Ga5Al2P3Sb4 [#160], biaxial ε∥ = +1.5%, (0001) plane
functional: PET-OMAD-S (machine-learned potential)
remark: without LO-TO splitting
maximum zone-center phonon frequency (no LO-TO splitting): 419 cm-1

CsNaOsO4 [#82]
functional: HSE06 hybrid DFT
C33: 23.65 GPa
C44: 3.89 GPa
ν (Hill average): 0.326
polycrystalline longitudinal elastic wave velocity vl: 2.354 km/s
transverse wave speed cT in a polycrystalline solid: 1.196 km/s
θD from the mean sound velocity: 138.4 K

wurtzite AlP, biaxial ε∥ = +0.8%, (0001) plane
functional: PET-OMat-S (machine-learned potential)
ΔE vs. the undeformed cell: 1.581 meV atom⁻¹
mean in-plane stress (negative in compression): 1.491 GPa

Cu2Sb-type MnAlGe, +2% biaxial (110) strain at constant perpendicular cell length
functional: MACE-MPA-0 (machine-learned potential)
ΔE vs. the undeformed cell: 9.790 meV atom⁻¹
mean in-plane stress (negative in compression): 4.929 GPa

CdGa2Se4 [#111]
functional: r2SCAN meta-GGA
lowest optical phonon frequency at Γ (imaginary shown as negative): 59.63 cm-1

InAl3Ga3P4Sb3 [#8]
functional: DFT (PBEsol)
atomic volume: 24 A^3/atom

KSrRhH6 [#216]
functional: HSE06 hybrid DFT
calculated band gap Eg: 4.4 eV

CdHg3ZnSe5 [Imm2], at 8 GPa
functional: DFT (PBEsol)
remark: without LO-TO splitting
maximum zone-center phonon frequency (no LO-TO splitting): 252 cm-1

Cu2ZnGeS2Se2 [#42], with the lattice vectors of Cu2ZnSiS2Se2
functional: r2SCAN meta-GGA
calculated smallest valence-to-conduction band gap at the same k-point: 0.515 eV
measured: Cu2ZnGeS2Se2 (alloy, I-4): band gap = 1.69 eV (film, external quantum efficiency edge)

Hg4Ag3 [#139]
functional: PET-OMat-S (machine-learned potential)
atomic volume: 21 A^3/atom

K2AgOI [#123]
functional: SevenNet-l3i5 (machine-learned potential)
atomic volume: 28 A^3/atom

K2YTlI6 [#146]
functional: r2SCAN meta-GGA
directional harmonic mean hole mass ⟨1/mh*⟩⁻¹: 1.458 m0